Computed values

With rVV10, we obtain for tetragonal CIN in P4/nmm (with the lattice vectors of CBrN) a hole effective mass mh* harmonically averaged over directions of 1.065 mₑ.
With SevenNet-l3i5 (machine-learned potential), we obtain for rhombohedral Ti₂Co₃Zn in R3̄m a mean atomic volume of 12.9 Å³ per atom.
Calculations on Cd3HgS4 in Amm2 (-0.75% biaxial strain in the (010) plane) with r²SCAN yield a mean atomic volume of 26.8 Å³ per atom.
With GGA-PBEsol, we obtain for tetragonal Au₆InAl in P4/mmm (with the lattice vectors of Pt₆InAl) a lowest optical phonon frequency at Γ (imaginary shown as negative) of 66.70 cm⁻¹.
With GGA-PBEsol, we obtain for tetragonal Ba₂ScAgO₄ in P4/mmm a formation energy per atom of -2.58 eV per atom.
Calculations on trigonal Ni₅Cu₇ in P3m1 ((0001) plane strained biaxially by +1.2%) with MEAM (force field) yield an energy relative to the unstrained structure of 3.277 meV atom⁻¹ and a ⟨σ∥⟩ (tension positive) of 3.697 GPa.
Calculations on trigonal Nb₄Mo₃Co₂ in P3̄m1 with PET-OMat-S (machine-learned potential) yield a mean atomic volume of 15.8 Å³ per atom.
Calculations on rhombohedral Si₃Nb₄N₇ in R3̄m (under 6 GPa pressure) with r²SCAN yield a unit-cell parameter a of 2.881 Å, a unit cell dimension c of 56.39 Å, a D_calc of 6.809 g/cm^3, a mean distance to the closest neighbouring atom of 2.019 Å and an average of the 6 shortest interatomic distances from the Si site of 1.998 Å.
With GGA-PBEsol, we obtain for orthorhombic dimanganese nitride in Pbcn (collinear AFM, moments changing sign from one (100) plane to the next) a calculated Eg of 0.00 eV.
With SevenNet-l3i5 (machine-learned potential), we obtain for tetragonal Y₂NiPtGa₄Al₈ in I4/mmm a lowest optical phonon frequency at Γ (imaginary shown as negative) of 45.40 cm⁻¹.
With r²SCAN, we obtain for GeBiS in C2/m (on the lattice of GeSbS) a density of states N(E) averaged over approximately EF ± 0.2 eV of 0.142 states/eV per atom.
With HSE06+D3, we obtain for C5H12O4 in I-4 (at 6 GPa) a ΔV/V of -14.65 %.
Calculations on orthorhombic Mg₅TeSe₄ in Immm ((100) plane strained biaxially by +2%) with GGA-PBEsol yield a hole effective mass mh* harmonically averaged over directions of 0.400 mₑ, an energy relative to the unstrained structure of 6.583 meV atom⁻¹ and a ⟨σ∥⟩ (tension positive) of 2.448 GPa.
With r²SCAN, we obtain for Y2OsPt3Si4 in P-4m2 (+1.2% biaxial strain in the (001) plane) a (001) out-of-plane strain of -1.149 %.
Calculations on orthorhombic aluminum antimonide in Cmcm with WC yield a mean atomic volume of 23.0 Å³ per atom. In experiments on AlSb (F-43m), the volume is 28.86 Å³/atom (diffraction).
Calculations on H-phase Ti₂AlC (uniaxial [0001] strain of +1%) with SevenNet-l3i5 (machine-learned potential) yield a mean atomic volume of 14.1 Å³ per atom.
With BEEF-vdW, we obtain for rhombohedral Hf₂GaAl₃ in R3̄m (remark: doubtful) a density of states N(E) averaged over approximately EF ± 0.2 eV of 0.324 states/eV per atom.
With PET-OMat-S (machine-learned potential), we obtain for LN-type zinc metastannate (uniaxial [11̄00] strain of +2.4%) a mean atomic volume of 11.9 Å³ per atom.
Calculations on tetragonal Ni₁₂AlP₃ in P4/mmm with GGA-PBEsol yield a mean atomic volume of 10.4 Å³ per atom.
With GGA-PBEsol, we obtain for tetragonal FeCo₄In₅ in P4/mmm (under uniaxial strain of +1.6% in the [110] direction, other dimensions fixed) a net magnetic moment μ of 0.35 Bohr magnetons per atom.
Calculations on CdWSe4 in P2/c with PET-OMat-S (machine-learned potential) yield a mean atomic volume of 25.7 Å³ per atom.
With GGA-PBEsol, we obtain for tetragonal Co₅NiCu in I4mm a net magnetic moment μ of 1.23 Bohr magnetons per atom.
With HSE, we obtain for cubic LiVPtZn in F4̄3m (with the lattice vectors of LiNbPtZn) (remark: doubtful: a missing or small moment may come from starting with too little spin, or none) a calculated Eg of 0.75 eV.
Calculations on tetragonal TaTiNi₂ in P4/mmm with PET-OMat-S (machine-learned potential) yield a mean atomic volume of 14.1 Å³ per atom.
Calculations on orthorhombic FeSbP in Pmn2₁ (with the lattice vectors of RuSbP) with r²SCAN yield an elastic Debye temperature θD of 444.8 K.
Calculations on ScTe in P63/mmc (-0.75% biaxial strain in the (10-10) plane) with SCAN+rVV10 yield a density of states N(E) averaged over approximately EF ± 0.2 eV of 0.561 states/eV per atom, an energy relative to the unstrained structure of 1.154 meV atom⁻¹ and a ⟨σ∥⟩ (tension positive) of -0.768 GPa.
With PBEsol+DMFT, we obtain for trigonal KNiAu₃C₆N₆ in P312 a largest screened d-shell local moment in the paramagnetic phase of 1.767 Bohr magnetons and a largest instantaneous d-shell moment m_inst of 1.848 Bohr magnetons.
With B3PW91, we obtain for cubic calcium hydride in Fm3̄m a photon energy at which the absorption coefficient reaches 10 μm⁻¹ of 4.831 eV, a reflectivity at 589 nm of 9.254 %, a real refractive index (589 nm) of 1.874, an optical extinction coefficient at a wavelength of 589 nm of 0.000, a real refractive index (193 nm) of 1.595 and an optical extinction coefficient at a wavelength of 193 nm of 1.481.
Calculations on zircon-type lanthanum vanadate with ωB97X yield a calculated min. direct gap of 9.582 eV.
With GGA-PBEsol, we obtain for SrCa2Pt9 in R-3m (on the lattice of SrCa2Ni9) a mean distance to the closest neighbouring atom of 2.537 Å and a mean first-shell distance at the Pt site of 2.480 Å.
Calculations on rhombohedral Tl₂O₆BrCl in R3m with HSE (remark: doubtful: two programs disagree under PBEsol) yield a unit cell dimension c of 17.70 Å.
Calculations on trigonal boron monosulfide in P3̄m1 with rev-vdW-DF2 yield a calculated min. direct gap of 3.156 eV.